Simulation summary

* As1 Ba4 Cl1 Te2 in P2/m: r2SCAN+rVV10 shifted to the HSE06 gap 589 nm refractive index along an indicatrix axis inclined at 51° to a 2.57, refractive index along the b axis at 589 nm 2.58, index of refraction at 589 nm for light polarized 32° from the c-axis 2.80
* Rb2RhBr2Cl4 in I4/mmm: r2SCAN+rVV10 free-carrier plasma frequency 1.29 eV, √⟨v_F²⟩ 1.86 ×10⁵ m/s, product of electrical resistivity ρ and carrier mean free path λ 56.9 ×10⁻¹⁶ Ω m², lowest Drude plasma frequency 1.21 eV, maximum plasma frequency 1.45 eV, resistivity scaling figure of merit ρλ for the best axis 45.0 ×10⁻¹⁶ Ω m²
* NpO2 in Fm-3m: r2SCAN+U E_form -3.7 eV atom⁻¹ [lab value: formation enthalpy -1079 kJ/mol (at 298 K)]
* Ca1 P2 Pb2 in P63/mmc: DFT-HSE06 computed smallest direct gap 0.81 eV, computed band gap with SOC 0.53 eV, computed direct band gap with SOC 0.71 eV
* LaScAu4 in P4/mmm: DFT-r2SCAN unscreened plasma energy of the conduction electrons 4.21 eV, lowest bulk plasmon energy 10.93 eV, localized surface plasmon resonance quality factor −ε1/ε2 at 633 nm 0.08, αs (opaque sample) 45 %, light transmittance τv of a 10 nm layer 32 %, width of the hyperbolic region 0.00 eV
* Cu3 Mo1 Zr4 in P4/mmm: DFT-r2SCAN magnetic moment per atom 0.0 μB per atom
* H1 Na1 O4 Se1 in P21/c: DFT-r2SCAN energy spacing of the two uppermost valence bands 0.00 eV
* Cs7 F15 Fe4 in P21/c: r2SCAN+U average Bader volume per Cs atom 34.3 Å³, average Bader volume per Fe atom 9.6 Å³, average Bader volume per F atom 15.3 Å³
* Cu1 Ni1 Y2 in Amm2: DFT-r2SCAN elastic constant C44 24.1 GPa, elastic constant C55 31.4 GPa, elastic constant C66 30.7 GPa
* Pu1 Zn2 in Fd-3m: DFT-r2SCAN 450 nm reflectance 55 %, 550 nm reflectance 63 %, 633 nm reflectance 68 %, 650 nm reflectance 69 %
* Bi1 Ca2 Nb1 O6 in Cmc21: DFT-r2SCAN linear pressure coefficient of Eg -21.3 meV/GPa, computed ∂Eg/∂(ln V) 1.20 eV, computed slope of the minimum direct gap vs. ln(V/V0) 0.91 eV, inverse volume compressibility 56.4 GPa
* Ca1 Np1 O6 Tc1 in P-31c: DFT-r2SCAN mean atomic volume 14 Å³/atom
* Br1 I2 Ru1 in Amm2: r2SCAN+rVV10 450 nm reflectance 31 %, 550 nm reflectance 33 %, 633 nm reflectance 29 %, 650 nm reflectance 30 %
* Al1 Nb6 W5 in Immm: DFT-r2SCAN mean atomic volume 17 Å³/atom
* CsCuNpS3 in Cmcm: DFT-HSE06 computed band-gap energy 2.0 eV
* Al2 Cu2 Pd1 Pt1 Zr2 in P-4m2: DFT-r2SCAN D(EF) with spin-orbit interaction 0.38 per eV per atom
* Hg9(AsO4)4 in R3c: DFT-r2SCAN E_hull 1 meV atom⁻¹, cohesive energy 2.98 eV atom⁻¹, D_calc 8.85 g/cm^3, DFT+SOC formation energy -0.874 eV atom⁻¹
* Mg2TeSe in I-42d: r2SCAN+rVV10 shifted to the HSE06 gap photon energy at which the direct absorption coefficient reaches 1 μm⁻¹ 3.39 eV, computed energy difference ΔE (absorption onset minus band gap) 0.12 eV, photon energy at which the direct absorption coefficient reaches 10 μm⁻¹ 4.24 eV, direct contribution to the absorption coefficient at 589 nm 0.00 per μm, maximum theoretical PV efficiency for a 0.5-micrometer-thick absorber (direct absorption only) 1.9 %
* Cu2 La1 Ni1 in R3m: DFT-r2SCAN imaginary dielectric function ε2 (interband only) at 0.5 eV 84, imaginary dielectric function ε2 (interband only) at 0.75 eV 56, imaginary dielectric function ε2 (interband only) at 1 eV 30, imaginary dielectric function ε2 (interband only) at 1.25 eV 24, imaginary dielectric function ε2 (interband only) at 1.5 eV 26, imaginary dielectric function ε2 (interband only) at 2 eV 16
* Y2Ni4RhGe3 in P-4m2: DFT-r2SCAN imaginary dielectric function ε2 (interband only) at 0.5 eV 74, imaginary dielectric function ε2 (interband only) at 0.75 eV 38, imaginary dielectric function ε2 (interband only) at 1 eV 33, imaginary dielectric function ε2 (interband only) at 1.25 eV 23, imaginary dielectric function ε2 (interband only) at 1.5 eV 20, imaginary dielectric function ε2 (interband only) at 2 eV 17
* YRu2BC in Cmcm: DFT-r2SCAN computed band-gap energy 0.0 eV
* C8H4Cl2N2S2 in P-1: r2SCAN+rVV10 E_hull 368 meV atom⁻¹, cohesive energy 4.87 eV atom⁻¹, D_calc 1.79 g/cm^3
* Si2 Sr3 Zn2 in C2/m: DFT-r2SCAN NN Si–Si separation 2.50 Å, shortest Zn–Si distance 2.52 Å, shortest Sr–Zn distance 3.15 Å
* Al1 Ba2 F11 Fe2 in P32: r2SCAN+U elastic constant C15 3.9 GPa